DFT results

Crystal & Space group & System & Theory & Remark & Result & experimental value \\
\hline
Al$_2$Cu$_3$Co$_2$ & R3m & - & PBEsol & without LO-TO splitting & highest zone-center phonon 337 cm⁻¹ & - \\
Ti$_2$HfSiO$_8$ & P2/m & neutral O vacancy defect (next to 2 Hf and 1 Ti), supercell size: 48 atoms, reference: pure elements & SevenNet-l3i5 (machine-learned potential) & - & formation energy 5.32 eV & - \\
LaVO4 & P4/nbm & (100) surface, 8.6 Å film & r2SCAN & - & theoretical band gap 3.27 eV & bulk LaVO4 (monoclinic monazite, P21/c): band gap = 3.4 eV (powder, 300 K, diffuse reflectance) \\
InTi$_4$CuSe$_8$ & I$\bar{4}$m2 & neutral Se vacancy defect (next to 1 Cu and 3 Ti), supercell size: 28 atoms, reference: pure elements & BEEF-vdW & doubtful: it includes the strain energy of another functional's geometry & formation energy 2.71 eV & - \\
NiV2O6 & Amm2 & (010) surface, 5.3 Å film & HSEsol & - & theoretical band gap 3.70 eV & - \\
V5Ga2Si & Fmmm & neutral Si-on-Ga antisite, 32-atom cell & HISS & - & density of states within about 0.4 eV of the Fermi level 0.334 states/eV per atom & - \\
PtIn2 & Fm-3m & Pb substituting for Pt, 1 in 8 & HSE06 & doubtful: it includes the strain energy of another functional's geometry & substitution energy 2.24 eV & - \\
ordered Zn$_{0.5}$Mg$_{0.25}$Cd$_{0.25}$S$_{0.75}$Se$_{0.25}$ & Pm & - & LDA & - & formation energy -0.89 eV per atom & - \\
Co$_4$LaCaGe$_4$ & P4/mmm & (101)-oriented surface, film thickness 14.8 Å & HSE06 & - & density of states within about 0.2 eV of the Fermi level 0.311 states/eV per atom & - \\
MgZnSe2 & Cm & neutral Mg-on-Zn antisite (site 2 of 3), 24-atom cell & HSE06 & - & theoretical widest gap near the Fermi level 3.071 eV; theoretical gap between filled and empty levels 3.071 eV & - \\
In$_2$CuPd$_3$ & P4/mmm & (101)-oriented surface, film thickness 9.2 Å & PBEsol & - & work function 4.34 eV & - \\
RuMo$_3$ & Pm$\bar{3}$n & Co incorporated on the Ru sublattice, 25% Co substitution & r2SCAN & - & lattice constant a 4.939 Å; mean distance from the doped site to its 12 nearest neighbours 2.727 Å; change in volume per atom -1.084 % & - \\